First-principles data

## fcc Cu, +2% [001] uniaxial strain
AM05 results
cell volume per atom: 11.4 Å³/atom
experiment: unstrained Cu (Fm-3m): volume = 11.58 Å³/atom (diffraction)

## Cu$_2$CdTiS$_4$ [I-42m, tetragonal]
PET-MAD-S 1.6 (machine-learned potential) results
Hill shear modulus: 18.46 GPa
modulus of elasticity (Hill average): 51.37 GPa
elastic stiffness coefficient c$_{11}$: 93.84 GPa
elastic stiffness coefficient c$_{12}$: 74.13 GPa
elastic stiffness coefficient c$_{13}$: 69.90 GPa
elastic stiffness coefficient c$_{33}$: 93.03 GPa

## C3Si7 [R3m]
DFT-PBEsol results
remark: without LO-TO splitting
highest optical phonon frequency at Γ: 886 cm⁻¹

## MgNb$_2$S$_6$ [C2/m, monoclinic]
MACE-MPA-0 (machine-learned potential) results
remark: doubtful: it relaxed to a cell whose proportions differ from the given one's by over 8%
formation energy: -0.79 eV atom⁻¹